Simulation summary

Task: estimate the HSE06@PBE result for hexagonal ordered Mg0.5Zn0.5Se (space group P63mc, hexagonal).
Answer: calculated energy gap 2.49 eV

Task: estimate the GW (G0W0@PBE) result for trigonal AsB2Sb (space group P3m1, trigonal).
Answer: calculated energy gap 1.14 eV

Q: What does GFN1-xTB (tight binding) give for W6Mo (space group R-3) (+4.5% biaxial strain in the (0001) plane)?
A: The volume per atom is 18.4 Å^3/atom.

Q: What does optB88-vdW give for hexagonal BN (+2.4% biaxial strain in the (0001) plane)?
A: The calculated energy gap is 3.41 eV.
Experiment gives unstrained BN (hexagonal, P63/mmc) a band gap of 6.4 eV (approximate).

Q: What does GGA-PBEsol give for cubic O4Rb2W (space group Fd-3m, cubic)?
A: The volume per atom is 19.4 Å^3/atom.
Measurements on O4Rb2W (C2/m) find a volume of 20.38 Å³/atom (diffraction).

Task: estimate the GGA-PBE result for CdMnSeTe (space group R3m) (no spin).
Answer: ΔE vs. FM start 1908 meV per Mn atom

Q: What does GGA-PBEsol give for tetragonal BCuGaTe4 (space group I-4, tetragonal) (-3% uniaxial strain along [001], other dimensions held)?
A: The density of states within about 0.2 eV of the Fermi energy is 0.396 states/eV per atom.

Task: estimate the MACE-MPA-0 (machine-learned potential) result for monoclinic Al3GaIn2Sb6 (space group Cm, monoclinic).
Answer: Voigt–Reuss–Hill shear modulus 22.05 GPa and Hill-averaged Young's modulus 57.17 GPa

Q: What does PBE+D3(BJ) give for rhombohedral BrHg2N (space group R3m, rhombohedral) (at 8 GPa)?
A: The relative volume variation is -12.25 %.

Q: What does PBE0 give for monoclinic O6SnTiZn2 (space group C2/m, monoclinic)?
A: The calculated energy gap is 4.62 eV.

Task: estimate the GGA-PBE result for monoclinic CN2RuTa2 (space group Cm, monoclinic).
Answer: average of the 6 shortest interatomic distances from the Ru site 2.295 Å

Task: estimate the GGA-PBE result for monoclinic ordered Sc0.75Ga0.25N (space group C2/m, monoclinic).
Answer: calculated energy gap 0.58 eV

Task: estimate the LDA+U result for rhombohedral AlBi2FeO6 (space group R-3, rhombohedral) (-1% biaxial strain in the (0001) plane).
Answer: net magnetization 0.50 μ_B/atom

Task: estimate the GGA-PBE result for trigonal CPbSnTi (space group P3m1, trigonal).
Answer: density of states within about 0.2 eV of the Fermi energy 0.739 states/eV per atom, spin polarization near the Fermi level 21.24 % and maximum atom-resolved spin moment 1.404 μ_B

Q: What does GGA-PBEsol give for monoclinic ordered In0.5Ga0.5N (space group Cm, monoclinic) (-1.5% uniaxial strain along [001])?
A: The directionally averaged hole effective mass (harmonic mean) is 0.224 mₑ, the strain energy is 2.353 meV per atom and the uniaxial normal stress (compression negative) is -3.577 GPa.

Task: estimate the r²SCAN result for trigonal Te (+1% biaxial strain in the (0001) plane).
Answer: volume per atom 36.5 Å^3/atom
Experimentally, unstrained Te (P3221) has a volume of 33.77 Å³/atom (diffraction).